compound & space group & case & theory & remark & result & experiment \\
\hline
C2GeSi & R3m & P = 1.5 GPa & GFN1-xTB (tight binding) & - & calculated energy band gap 0.00 eV & - \\
AsNbPTa & Pmm2 & +1.6% strain along [010], no Poisson relaxation & DFT-PBEsol & - & density of states N(E) averaged over approximately EF ± 0.2 eV 0.152 states/eV per atom; strain energy 3.934 meV atom⁻¹; uniaxial stress σ (positive in tension) 5.012 GPa & - \\
B2 AlRu & Pm-3m & - & DFT-r2SCAN & - & density of states N(E) averaged over approximately EF ± 0.2 eV 0.759 states/eV per atom; mean carrier speed at the Fermi energy 5.806 10⁵ m/s & - \\
AlAs3Ga2 & P3m1 & [11-20] axis strained uniaxially by +1% & GW (G0W0 from PBE) & - & calculated Eg^dir 1.083 eV & - \\
Mg2Pt3O8 & P63mc & - & DFT-PBEsol & - & bulk modulus K 138 GPa & - \\
NbO6RuSr2 & P4/mmm & - & MACE-MPA-0 (machine-learned potential) & - & frequency of the lowest Γ-point optical mode (negative values denote imaginary frequencies) 60.61 1/cm & - \\
FeNaO6Sn2 & C2/c & - & MACE-MPA-0 (machine-learned potential) & not the ground state & mean atomic volume 14.4 Å^3/atom & - \\
MoW & Ama2 & +0.8% (010) biaxial strain & MACE-MPA-0 (machine-learned potential) & - & mean atomic volume 16.1 Å^3/atom & - \\
Al2InN3 & Cc & (001)-plane biaxial strain: -2.25%, cell clamped out of plane & DFT-PBE & doubtful & harmonic average of the effective mass of holes over crystal directions 0.818 mₑ & - \\
MgZnO2 & Cm & +1% biaxial strain in the (010) plane & SevenNet-0 (machine-learned potential) & - & mean atomic volume 12.4 Å^3/atom & - \\
Mo2Se8TaW & Pmm2 & (010)-plane biaxial strain: +2.4%, cell clamped out of plane & GFN1-xTB (tight binding) & - & density of states N(E) averaged over approximately EF ± 0.4 eV 0.314 states/eV per atom; strain energy 11.73 meV atom⁻¹; average in-plane stress (σxx + σyy)/2 (tensile > 0) 3.904 GPa & - \\
Ru3TaTi2 & P4/mmm & - & DFT (LDA) & - & density of states N(E) averaged over approximately EF ± 0.2 eV 0.526 states/eV per atom & - \\
HgPbS2 & R3m & P = 1.5 GPa & PET-MAD-S 1.6+D3(BJ) (machine-learned potential) & - & mean atomic volume 23.1 Å^3/atom & - \\
LaMg2Mn & P4/mmm & - & MACE-MPA-0 (machine-learned potential) & - & Hill shear modulus 22.11 GPa; Young's modulus (Voigt–Reuss–Hill average) 53.99 GPa; C11 46.52 GPa; C12 18.37 GPa; C13 28.91 GPa; C33 47.99 GPa & - \\
O6Si2Sn & C2 & +3% strain along [100], no Poisson relaxation & DFT-HSE06 & - & calculated Eg^dir 5.412 eV & - \\
AlO3Y & R3m & - & SevenNet-0+D3(BJ) (machine-learned potential) & - & formation energy per atom -2.73 eV/atom & AlO3Y (perovskite, Pnma): formation enthalpy = -1813.4 kJ/mol (298 K) \\
CSi & P63/mmc & - & DFT-r2SCAN & - & density of states N(E) averaged over approximately EF ± 0.2 eV 0.073 states/eV per atom; E − E(P3m1) 850.9 meV atom⁻¹ & - \\
TaVMoO8 & Cm & - & WC & doubtful: it includes the strain energy of another functional's geometry & formation energy per atom -2.39 eV/atom & - \\
hexagonal O3Y2 & P-3m1 & - & PET-OMat-S (machine-learned potential) & - & mean atomic volume 13.7 Å^3/atom & O3Y2 (Ia-3): volume = 14.90 Å³/atom (295 K, diffraction) \\
β-Ge3N4 & P63/m & - & DFT (LDA) & - & theoretical density 5.356 g/cm3; avg. NN distance rNN 1.825 Å; cell length a 8.001 Å; cell length c 3.064 Å; ⟨d⟩ from the Ge site to its 4 NNs 1.829 Å & a = 8.028, c = 3.077 Å (β); Ge3N4 (hexagonal): density = 5.25 g/cm³ (powder, 298 K) \\
AsIrNi & P4/nmm & - & DFT (LDA) & doubtful & density of states N(E) averaged over approximately EF ± 0.2 eV 0.141 states/eV per atom & - \\
BaClGe2Hf & Cc & [100] axis strained uniaxially by +2.4% & DFT-PBE & - & mean atomic volume 28.0 Å^3/atom & - \\
Mn6Ni4Zn3 & I-43m & - & DFT-PBE & - & maximum spin magnetic moment on a single atom 3.430 μ_B & - \\
EuGe2Pd2 & P4/nmm & -1.5% (110) biaxial strain & DFT-PBE & - & strain perpendicular to the (110) plane 2.254 % & - \\